[r2SCAN+D4] C2NS2 (P2/c): average volume per atom = 17.2 Å³/atom
[DFT-r2SCAN] Li4CrN3 (C2/m): average volume per atom = 9.6 Å³/atom
[DFT-r2SCAN] CdMn2Te4 (Imma, no. 74): average volume per atom = 29.6 Å³/atom
[DFT-r2SCAN] CaSbF7 (Imma, no. 74): average volume per atom = 18.4 Å³/atom
[DFT-HSE06] Sr2YTaO6 (I4/m, no. 87): average volume per atom = 14.1 Å³/atom [experimental value: Sr2YTaO6 (P21/c): volume 14.04 Å³/atom (293 K, diffraction)]
[r2SCAN+rVV10] U2O3Cl4 (C2/m, no. 12): average volume per atom = 22.7 Å³/atom
[DFT-r2SCAN] NpNiB4 (I4/mmm): average volume per atom = 10.1 Å³/atom
[DFT-PBE] LuScPt2 (Cmcm, no. 63): average volume per atom = 19.2 Å³/atom
[r2SCAN+U] La2CoMnO6 (P21/c, no. 14): average volume per atom = 11.8 Å³/atom
[DFT-HSE06] coesite-type BeF2 (C2/c, no. 15): average volume per atom = 10.4 Å³/atom [experimental value: BeF2 (P6222): volume 12.43 Å³/atom (diffraction)]
[DFT-r2SCAN] Eu2BiAs (P63/mmc, no. 194): average volume per atom = 32.0 Å³/atom
[r2SCAN+U] Ba4Mn3O9 (P-6m2, no. 187): average volume per atom = 15.2 Å³/atom
[DFT-r2SCAN] SrFe2O4 (Cm, no. 8): average volume per atom = 14.5 Å³/atom [experimental value: SrFe2O4 (P21/c): volume 14.32 Å³/atom (diffraction)]
[DFT-r2SCAN] CoVO3 (Cmcm): average volume per atom = 13.9 Å³/atom
[DFT-r2SCAN] RaMnAs2 (Pmm2): average volume per atom = 27.3 Å³/atom
[DFT-r2SCAN] Li7N2F (P63mc, no. 186): average volume per atom = 9.7 Å³/atom